Computed values

With PET-OMat-S (machine-learned potential), we obtain for AlRu2Ta (#123) (remark: without LO-TO splitting) a highest Γ-point phonon frequency of 351 cm-1.
Calculations on 3R-CaSi2 (R-3m) (+2.4% biaxial strain in the (0001) plane, other dimensions held) with PBEsol yield a lowest optical phonon frequency at Γ (imaginary shown as negative) of 160.1 cm-1.
With PBE, we obtain for HfGe2NbO8 (#21) (-1.2% uniaxial strain along [010]) a unit-cell edge length a of 5.523 Å, a lattice parameter b of 10.08 Å, a unit-cell parameter c of 5.522 Å, a D_calc of 5.885 g/cm³, a mean NN distance of 1.987 Å and a shortest O–X distance (X in the first shell) of 1.968 Å.
Calculations on monoclinic YLiO2 with PBE yield an average volume per atom of 13.2 Å3/atom. Experimentally, YLiO2 (P21/c) has a volume of 12.87 Å³/atom (diffraction).
With PBE, we obtain for Ni2LaB (#180) an average volume per atom of 14.6 Å3/atom.
Calculations on TlZn3PAs2 (#187) (-0.5% biaxial strain in the (0001) plane) with r2SCAN yield an average volume per atom of 21.5 Å3/atom.
Calculations on AlIn2Sb3 (#21) with LDA yield a ΔE relative to the I-4m2 configuration of -2.468 meV per atom.
Calculations on AlIn2P2As (#8) (+1% uniaxial strain along [010]) with PBEsol yield an average volume per atom of 24.5 Å3/atom.